First-principles data

According to vdW-DF2, Ti5Si3 in P63/mcm has an elastic stiffness c33 of 236 GPa, an elastic stiffness c44 of 76.4 GPa and an elastic stiffness c66 of 72.6 GPa. In the lab, Ti5Si3 (P63/mcm) shows a C33 of 268 GPa (hexagonal Ti5Si3, 298 K), a C44 of 93 GPa (hexagonal Ti5Si3, 298 K) and a C66 of 89.3 GPa (single crystal, rectangular parallelepiped resonance). According to r2SCAN+rVV10, Ca12Al14O33 in I-4 has an atomisation energy per atom of 6.26 eV per atom.